First-principles data

6H-perovskite Ru<sub>2</sub>DyBa<sub>3</sub>O<sub>9</sub> by DFT (r2SCAN) => highest phonon frequency 797 cm-1, mean phonon frequency 293 cm-1, Debye temperature of the mean phonon frequency 562 K, widest phonon gap 55 cm-1, zero point energy 54.5 meV/atom, isochoric specific heat at 298 K 0.333 J/(g K)
KMnCl3·2H2O (P-1) by r²SCAN+U => highest phonon frequency 3591 cm-1, highest longitudinal phonon frequency at gamma 3591 cm-1, mean phonon frequency 730 cm-1, Debye temperature of the mean phonon frequency 1401 K, widest phonon gap 1814 cm-1, zero point energy 135.8 meV/atom
orthorhombic Ni<sub>3</sub>La<sub>4</sub>O<sub>10</sub> (Cmce) by r²SCAN+U (remark: has imaginary modes; may be too low, without LO-TO splitting) => highest phonon frequency 618 cm-1
HfNi4P2 (P42/mnm) by DFT (r2SCAN) => highest phonon frequency 418 cm-1, mean phonon frequency 226 cm-1, Debye temperature of the mean phonon frequency 433 K, widest phonon gap 39 cm-1, zero point energy 42.0 meV/atom, isochoric specific heat at 298 K 0.328 J/(g K)
half-Heusler RuVSb by DFT (r2SCAN) => highest phonon frequency 305 cm-1, highest longitudinal phonon frequency at gamma 305 cm-1, mean phonon frequency 192 cm-1, Debye temperature of the mean phonon frequency 368 K, widest phonon gap 0 cm-1, zero point energy 35.7 meV/atom
In<sub>2</sub>TeO<sub>6</sub> (P321) by DFT (r2SCAN) => highest phonon frequency 769 cm-1, mean phonon frequency 377 cm-1, Debye temperature of the mean phonon frequency 724 K, widest phonon gap 47 cm-1, zero point energy 70.2 meV/atom, isochoric specific heat at 298 K 0.368 J/(g K)
Zn(NO<sub>3</sub>)<sub>2</sub>·2H<sub>2</sub>O (P2<sub>1</sub>/c) by r²SCAN+rVV10 => highest phonon frequency 3639 cm-1, highest longitudinal phonon frequency at gamma 3639 cm-1, mean phonon frequency 839 cm-1, Debye temperature of the mean phonon frequency 1610 K, widest phonon gap 1834 cm-1, zero point energy 156.1 meV/atom
KLiN2H4S2O6 (P21) by DFT (r2SCAN) => highest phonon frequency 3497 cm-1, highest longitudinal phonon frequency at gamma 3497 cm-1, mean phonon frequency 808 cm-1, Debye temperature of the mean phonon frequency 1549 K, widest phonon gap 1693 cm-1, zero point energy 150.2 meV/atom
Ag2Zn2F7 (Fd-3m) by DFT (r2SCAN) (remark: has imaginary modes; may be too low, without LO-TO splitting) => highest phonon frequency 512 cm-1
Mn<sub>2</sub>SrAs<sub>2</sub> (I4/mmm) by DFT (r2SCAN) => highest phonon frequency 254 cm-1, highest longitudinal phonon frequency at gamma 249 cm-1, mean phonon frequency 147 cm-1, Debye temperature of the mean phonon frequency 282 K, widest phonon gap 0 cm-1, zero point energy 27.3 meV/atom; vs experiment: Mn2SrAs2 (trigonal CaAl2Si2-type, P-3m1): Debye temperature 303 K (single crystal, calorimetric, heat capacity)
Ba3SrCa2Te6 (C2/m) by r²SCAN+rVV10 => highest phonon frequency 194 cm-1, highest longitudinal phonon frequency at gamma 194 cm-1, mean phonon frequency 98 cm-1, Debye temperature of the mean phonon frequency 187 K, widest phonon gap 0 cm-1, zero point energy 18.2 meV/atom
W<sub>3</sub>Gd<sub>2</sub>O<sub>12</sub> (Pbcn) by DFT (r2SCAN) => highest phonon frequency 1013 cm-1, mean phonon frequency 355 cm-1, Debye temperature of the mean phonon frequency 681 K, widest phonon gap 469 cm-1, zero point energy 66.0 meV/atom, isochoric specific heat at 298 K 0.305 J/(g K)
InGeAsS (P3m1) by r²SCAN+rVV10 => highest phonon frequency 323 cm-1, highest longitudinal phonon frequency at gamma 301 cm-1, mean phonon frequency 179 cm-1, Debye temperature of the mean phonon frequency 343 K, widest phonon gap 63 cm-1, zero point energy 33.2 meV/atom
SrIr2Ge2 (I4/mmm) by DFT (r2SCAN) => highest phonon frequency 247 cm-1, mean phonon frequency 157 cm-1, Debye temperature of the mean phonon frequency 301 K, widest phonon gap 69 cm-1, zero point energy 29.1 meV/atom, isochoric specific heat at 298 K 0.191 J/(g K)
alpha-MoO<sub>3</sub> (Pnma) by r²SCAN+rVV10 => highest phonon frequency 1061 cm-1, highest longitudinal phonon frequency at gamma 1061 cm-1, mean phonon frequency 413 cm-1, Debye temperature of the mean phonon frequency 793 K, widest phonon gap 20 cm-1, zero point energy 76.9 meV/atom; vs experiment: Debye temperature 340 K (calorimetric, specific heat)
V<sub>2</sub>Sc<sub>4</sub>O<sub>9</sub> (P-3c1) by r²SCAN+U => highest phonon frequency 705 cm-1, mean phonon frequency 361 cm-1, Debye temperature of the mean phonon frequency 693 K, widest phonon gap 0 cm-1, zero point energy 67.1 meV/atom, isochoric specific heat at 298 K 0.676 J/(g K)